DFT results

r2SCAN gives rock salt barium sulfide (-1% biaxial strain parallel to (001)) a ρ of 4.318 g cm⁻³, an average nearest-neighbor distance of 3.179 Å, a shortest Ba–neighbor distance in the first coordination shell of 3.179 Å, a longest Ba bond length in the first coordination shell of 3.222 Å and an out-of-plane strain normal to (001) of 0.361 %. When unstrained BaS (Fm-3m) is measured, the density is 4.25 g/cm³ (given as specific gravity).

PBEsol gives cubic TiWIrAl [#216] a ρ of 12.87 g cm⁻³, an average nearest-neighbor distance of 2.663 Å, a unit cell dimension a of 6.150 Å and a mean Ir-site bond distance (CN = 8) of 2.663 Å.

r2SCAN predicts that tetragonal TiTaNb₂N₄ [#99] has a ρ of 9.364 g cm⁻³, an average nearest-neighbor distance of 2.175 Å, a unit cell dimension a of 3.058 Å, a unit cell dimension c of 8.926 Å and a mean Ti-site bond distance (CN = 6) of 2.176 Å.

PBEsol predicts that hexagonal potassium antimonide (K₃Sb) [#194] has a ρ of 2.368 g cm⁻³, an average nearest-neighbor distance of 3.510 Å, a unit cell dimension a of 6.020 Å and a mean radius of the first coordination shell around the potassium site of 3.822 Å. In experiments on it, the density is 2.35 g/cm³ (Na3As type) and a = 6.037 Å (Na3As type).

PBEsol predicts that cubic boron arsenide [#216] (-3% biaxial strain parallel to (001)) has a ρ of 5.464 g cm⁻³, an average nearest-neighbor distance of 2.039 Å, a shortest B–neighbor distance in the first coordination shell of 2.039 Å, a longest B bond length in the first coordination shell of 2.039 Å and an out-of-plane strain normal to (001) of 1.574 %. Experimentally, unstrained BAs (F-43m) has a density of 5.22 g/cm³.

PBEsol gives Mg3CdTe4 [Cm] a ρ of 4.296 g cm⁻³, an average nearest-neighbor distance of 2.790 Å, a unit cell dimension a of 16.86 Å, a b-axis lattice constant of 4.572 Å, a unit cell dimension c of 7.900 Å and an interaxial angle β in the conventional cell of 117.9 deg.

PBEsol predicts that B2 ZrOs has a ρ of 13.64 g cm⁻³, an average nearest-neighbor distance of 2.813 Å, a unit cell dimension a of 3.248 Å and a mean Zr-site bond distance (CN = 8) of 2.813 Å. Experiment gives ZrOs (Pm-3m) a = 3.263 Å (diffraction).

PBEsol gives tetragonal WMoAgAl₅ [#123] a ρ of 7.150 g cm⁻³, an average nearest-neighbor distance of 2.717 Å, a unit cell dimension a of 3.842 Å, a unit cell dimension c of 8.223 Å and a mean Ag-site bond distance (CN = 12) of 2.755 Å.

PBEsol predicts that antiperovskite Ca₃PbO has a ρ of 5.147 g cm⁻³, an average nearest-neighbor distance of 2.600 Å, a unit cell dimension a of 4.803 Å and a mean Ca-site bond distance (CN = 2) of 2.402 Å. In experiments on it, a = 4.85 Å (single crystal, 295 K, single-crystal X-ray diffraction).

PBEsol gives NaCl-type tin monophosphide a ρ of 5.928 g cm⁻³, an average nearest-neighbor distance of 2.757 Å, a unit cell dimension a of 5.515 Å and a mean P-site bond distance (CN = 6) of 2.757 Å. When SnP (Fm-3m) is measured, the density is 5.86 g/cm³ (NaCl type, high-pressure phase quenched to ambient, powder X-ray diffraction) and a = 5.536 Å (NaCl type, high-pressure phase quenched to ambient, powder X-ray diffraction).

PBEsol predicts that zinc-blende ZnSe [F-43m] (+0.75% biaxial strain in the (001) plane) has a ρ of 5.318 g cm⁻³, an average nearest-neighbor distance of 2.446 Å, a shortest Se–neighbor distance in the first coordination shell of 2.446 Å, a longest Se bond length in the first coordination shell of 2.446 Å and an out-of-plane strain normal to (001) of -0.899 %. Experimentally, unstrained ZnSe (F-43m) has a density of 5.26 g/cm³ (300 K).

PBEsol predicts that fcc lanthanum [#225] (-2% biaxial strain parallel to (001)) has a ρ of 7.116 g cm⁻³, an average nearest-neighbor distance of 3.539 Å, a shortest La–neighbor distance in the first coordination shell of 3.539 Å, a longest La bond length in the first coordination shell of 3.600 Å and an out-of-plane strain normal to (001) of 1.330 %. When unstrained La (fcc, Fm-3m) is measured, the density is 6.15 g/cm³ (293 K).

PBEsol predicts that CsCl-type BePd has a ρ of 8.747 g cm⁻³, an average nearest-neighbor distance of 2.423 Å, a unit cell dimension a of 2.798 Å and a mean Pd-site bond distance (CN = 8) of 2.423 Å. In experiments on it, the density is 8.54 g/cm³ (X-ray density) and a = 2.819 Å (cubic).

r2SCAN gives tetragonal InSn₃ [#139] a ρ of 7.226 g cm⁻³, an average nearest-neighbor distance of 3.310 Å, a unit cell dimension a of 4.983 Å, a unit cell dimension c of 8.716 Å, an average bond length from In to its 12 closest atoms of 3.381 Å and an average bond length from Sn to its 12 closest atoms of 3.381 Å.

PBEsol gives tetragonal Na₂PdH₂ [#139] a ρ of 3.674 g cm⁻³, an average nearest-neighbor distance of 1.958 Å, a unit cell dimension a of 3.519 Å, a unit cell dimension c of 11.27 Å and a mean Na-site bond distance (CN = 5) of 2.468 Å.

PBEsol gives tetragonal GaBAs₂ [#115] a ρ of 5.367 g cm⁻³, an average nearest-neighbor distance of 2.235 Å, a unit cell dimension a of 3.656 Å, a unit cell dimension c of 10.66 Å and a mean B-site bond distance (CN = 4) of 2.153 Å.

PBEsol predicts that tetragonal ordered CaSe₀.₅S₀.₅ [#123] has a ρ of 3.321 g cm⁻³, an average nearest-neighbor distance of 2.881 Å, an average bond length from S to its 6 closest atoms of 2.881 Å and an average bond length from Se to its 6 closest atoms of 2.881 Å.

PBEsol predicts that NbHfCN [P4/mmm] has a ρ of 10.99 g cm⁻³, an average nearest-neighbor distance of 2.233 Å, a unit cell dimension a of 3.158 Å, a unit cell dimension c of 4.507 Å and a mean Nb-site bond distance (CN = 6) of 2.240 Å.

r2SCAN predicts that rhombohedral ZrTiGe [#160] has a ρ of 5.783 g cm⁻³, an average nearest-neighbor distance of 2.561 Å, a unit cell dimension a of 3.726 Å, a unit cell dimension c of 15.17 Å and a mean Ge-site bond distance (CN = 6) of 2.594 Å.

PBEsol predicts that cubic ScNi₂In [#225] has a ρ of 7.775 g cm⁻³, an average nearest-neighbor distance of 2.679 Å, a unit cell dimension a of 6.186 Å and a mean Sc-site bond distance (CN = 8) of 2.679 Å.

PBEsol predicts that cubic ordered Nb₀.₅Ta₀.₅ [#221] has a ρ of 12.91 g cm⁻³, an average nearest-neighbor distance of 2.839 Å, a unit cell dimension a of 3.278 Å and a mean Ta-site bond distance (CN = 8) of 2.839 Å.

PBEsol predicts that RuIrAlCu [P3m1] has a ρ of 11.92 g cm⁻³, an average nearest-neighbor distance of 2.574 Å, a unit cell dimension a of 2.731 Å, a unit cell dimension c of 8.278 Å and a mean Al-site bond distance (CN = 12) of 2.645 Å.

PBEsol predicts that zinc blende beryllium sulfide [#216] (ε_[110] = -0.5%, uniaxial) has a ρ of 2.418 g cm⁻³, an average nearest-neighbor distance of 2.090 Å, a shortest Be–neighbor distance in the first coordination shell of 2.090 Å, a longest Be bond length in the first coordination shell of 2.094 Å and a ⟨ε⊥⟩ of 0.106 %. As measured, unstrained BeS (ZnS type, F-43m) has a density of 2.36 g/cm³.

PBEsol predicts that cubic ZrW₃N₄ [#221] has a ρ of 13.98 g cm⁻³, an average nearest-neighbor distance of 2.181 Å, a unit cell dimension a of 4.362 Å and a mean W-site bond distance (CN = 6) of 2.181 Å.